At the r²SCAN+U level, MnP2O5F2 [C2] shows an atomic volume of 15.9 A^3/atom.
At the DFT (r2SCAN) level, TaNbCN [R3m] (no spin) shows a density of 11.26 g/cm³, an E_coh of 7.60 eV/atom and a density of states at the Fermi energy of 0.46 per eV per atom.
When CuSeO3 (Pnma) is measured, the saturation moment per atom is 0.14 μB (powder, magnetometry). When CuSeO3 (monoclinic, P21/c) is measured, the ordered moment is 0.46 μB (for Cu, 1.5 K, neutron diffraction). At the r²SCAN+rVV10 level, perovskite CuSeO3 [Pnma] shows a highest magnetic moment on any atom of 0.67 μ_B, a net magnetization of 0.20 T and a lowest energy among non-FM spin configurations, referenced to FM of 7 meV per magnetic atom.
According to DFT (r2SCAN), MgNi3O6 [R3] has a magnetization M of 0.20 μB/atom.
At the r²SCAN+U level, Co2Ni2MgO5 [R-3m] shows a density of 6.01 g/cm³ and an energy above the convex hull of competing phases of 8 meV/atom.
According to r²SCAN+U, Ti4Fe3PbO12 [Im-3] has a magnetization M of 0.00 μB/atom.
At the DFT (r2SCAN) level, SrK2P4O12 [I-4] shows an ε_elec from r2SCAN of 2.35.
Experiment gives AlLaO3 (R-3c) a formation enthalpy of -1801.6 kJ/mol (perovskite, 298 K). At the DFT (r2SCAN) level, rhombohedral AlLaO3 [R-3c] shows a formation energy of -3.63 eV/atom.
According to r²SCANh, VO [P6_3/mmc] has a highest magnetic moment on any atom of 2.09 μ_B, a net magnetization of 0.00 T and a lowest energy among non-FM spin configurations, referenced to FM of -599 meV per magnetic atom.
At the r²SCAN+rVV10 level, VBa2Sb2 [Ibam] shows a density of 5.25 g/cm³, an E_coh of 3.89 eV/atom and a density of states at the Fermi energy of 0.597 per eV per atom.
According to DFT (r2SCAN), Cs2SbI6 [Fm-3m] has a density of 4.63 g/cm³, an energy above the convex hull of competing phases of 24 meV/atom, an E_coh of 2.27 eV/atom and a density of states at the Fermi energy of 0.41 per eV per atom.
At the DFT (r2SCAN) level, BiLi5S4 [R-3m] shows a magnetization M of 0.00 μB/atom.